{"formula": "YAl3N4", "sg": "Cm", "xc": "DD-RSH-CAM with spin-orbit coupling", "computed band gap [eV]": 4.24}
{"formula": "BaSrNb2O6", "sg": "P4/mmm", "xc": "DFT (r2SCAN)", "computed band gap [eV]": 0.00}
{"formula": "Ag2BeSnS4", "sg": "I-4", "xc": "DD-RSH-CAM with spin-orbit coupling", "computed band gap [eV]": 2.52}
{"formula": "hafnium oxysulfide", "sg": "P2_13", "xc": "hybrid DFT (HSE06)", "computed band gap [eV]": 3.99}
{"formula": "Ca3N2", "sg": "R-3c", "xc": "hybrid DFT (HSE06)", "computed band gap [eV]": 1.72, "experiment": "Ca3N2 (α, anti-bixbyite, Ia-3): band gap = 1.55 eV"}
{"formula": "chromium dinitride", "sg": "P6_3/mmc", "xc": "HSE06 with spin-orbit coupling", "computed band gap [eV]": 0.66}
{"formula": "calcium ferrite-type strontium indate", "xc": "DD-RSH-CAM with spin-orbit coupling", "computed band gap [eV]": 4.56, "experiment": "band gap = 3.6 eV (tunnel structure)"}
{"formula": "Li4TiO4", "sg": "Cmcm", "xc": "hybrid DFT (HSE06)", "computed band gap [eV]": 6.46}
{"formula": "Sc2AlSi", "sg": "Amm2", "xc": "DFT (r2SCAN)", "computed band gap [eV]": 0.00}
{"formula": "CaMnO3", "sg": "Pnma", "xc": "hybrid DFT (HSE06)", "computed band gap [eV]": 2.59, "experiment": "band gap = 1.55 eV (onset of optical conductivity)"}
{"formula": "Ba3Ir2O9", "sg": "R-3c", "xc": "hybrid DFT (HSE06)", "computed band gap [eV]": 2.35}
{"formula": "La4Se7S", "sg": "P1", "xc": "DFT (r2SCAN)", "computed band gap [eV]": 0.43}
{"formula": "Cu6As4S9", "sg": "P1", "xc": "DD-RSH-CAM with spin-orbit coupling", "computed band gap [eV]": 1.18}
{"formula": "BiCd4O(BO3)3", "sg": "Cm", "xc": "hybrid DFT (HSE06)", "computed band gap [eV]": 3.51}
{"formula": "chalcopyrite BeGeP2", "xc": "hybrid DFT (HSE06)", "computed band gap [eV]": 1.53}
{"formula": "InSiS3", "sg": "P1", "xc": "hybrid DFT (HSE06)", "computed band gap [eV]": 3.53}
{"formula": "RbNTeO3F4", "sg": "P-1", "xc": "hybrid DFT (HSE06)", "computed band gap [eV]": 5.62}
{"formula": "tetragonal rutile tin dioxide", "xc": "G0W0 with spin-orbit coupling", "computed band gap [eV]": 3.32, "experiment": "band gap = 3.5 eV (n-type electrode)"}
{"formula": "Ag2HgGeSe4", "sg": "I-4", "xc": "hybrid DFT (HSE06)", "computed band gap [eV]": 0.81}
{"formula": "ordered Ga1.75Al0.25O3", "sg": "P-1", "xc": "DD-RSH-CAM with spin-orbit coupling", "computed band gap [eV]": 5.95}
{"formula": "Mg2HgCdS4", "sg": "I-42m", "xc": "hybrid DFT (HSE06)", "computed band gap [eV]": 2.63}
{"formula": "Ag4Au4Sn", "sg": "I4/mmm", "xc": "r2SCAN+rVV10", "computed band gap [eV]": 0.00}
{"formula": "zircon-type dysprosium arsenate", "xc": "hybrid DFT (HSE06)", "remark": "4f levels left out", "computed band gap [eV]": 6.08}
{"formula": "Zn3O(SO4)2", "sg": "P21/m", "xc": "DD-r2SCANH with spin-orbit coupling", "computed band gap [eV]": 7.80}